Computed values

* Zr4AsN2S(11-20) slab (P-6m2, No. 187), slab thickness = 5.1 Å: DFT-HSE06 calculated band gap 0.0 eV
* AlHf2Si2(100) slab (Immm, No. 71), slab thickness = 7.7 Å: HISS calculated band gap 0.0 eV
* Al4InN5(100) slab (I-4, No. 82), slab thickness = 7.1 Å: DFT-PBEsol calculated band gap 0.5 eV [measured: Al0.8In0.2N (alloy, P63mc): band gap = 4.44 eV (film, in the basal plane, 300 K, spectroscopic ellipsometry)]
* V-phase AlSc2Si2(100) slab, slab thickness = 9.8 Å: DFT-PBEsol calculated band gap 0.0 eV
* ReWO6 (Amm2, No. 38), 2D form, 1 layer thick: DFT (LDA) calculated band gap 0.0 eV
* V5Cr4 (I4/mmm): DFT-r2SCAN calculated band gap 0.0 eV
* NiRu5(10-10) slab (R32, No. 155), slab thickness = 8.0 Å: DFT-HSE06 calculated band gap 0.0 eV
* Sn3NbS8 (P2/m, No. 10): DFT-r2SCAN calculated band gap 0.0 eV